Simulation summary

C15 HfV2 [Fd-3m] was studied in r2SCAN, where its average volume per atom equals 17 A^3/atom. When it is measured, the volume is 16.87 Å³/atom (diffraction).
Within HSE06, minrecordite CaZn(CO$_{3}$)$_{2}$ is found to have an average volume per atom of 11 A^3/atom.
Within PBE, Rb2LiDyBr6 [Fm-3m] is found to have an average volume per atom of 34 A^3/atom. In experiments on Rb2LiDyBr6 (I4/mmm), the volume is 32.70 Å³/atom (diffraction).
Within r2SCAN+rVV10, TlHg$_{2}$SbTe$_{4}$ [R$\bar{3}$m] is found to have an average volume per atom of 34 A^3/atom.
Within PBE, Tl$_{2}$SrSiS$_{4}$ [Ama2] is found to have an average volume per atom of 27 A^3/atom.
Li$_{2}$BaGa$_{2}$ [I4/mmm] was studied in r2SCAN+rVV10, where its average volume per atom equals 24 A^3/atom.
Within r2SCAN+U, CoSbO4 [P21212] is found to have an average volume per atom of 11 A^3/atom.
Within r2SCAN+rVV10, LuBiCl6 [P-6] is found to have an average volume per atom of 24 A^3/atom.
Within r2SCAN+rVV10, LuAgOSe [P4/nmm] is found to have an average volume per atom of 17 A^3/atom.
Zn$_{3}$In$_{2}$S$_{6}$ [P3m1] was studied in r2SCAN+rVV10, where its average volume per atom equals 21 A^3/atom. In experiments on Zn3In2S6 (P3m1), the volume is 22.29 Å³/atom (diffraction).
LiAu2As [C2] was studied in r2SCAN, where its average volume per atom equals 20 A^3/atom.
RbMnTe$_{2}$ [I$\bar{4}$m2] was studied in r2SCAN+rVV10, where its average volume per atom equals 34 A^3/atom.
K$_{2}$NiOsO$_{6}$ [Fm$\bar{3}$m] was studied in r2SCAN+U, where its average volume per atom equals 12 A^3/atom.
CrMoAs$_{2}$O$_{6}$ [P$\bar{3}$1c] was studied in r2SCAN+rVV10, where its average volume per atom equals 13 A^3/atom.
Within r2SCAN, Th(SO$_{4}$)$_{2}$ [I$\bar{4}$m2] is found to have an average volume per atom of 14 A^3/atom.
SrLaFeTcO6 [Pc] was studied in r2SCAN, where its average volume per atom equals 12 A^3/atom.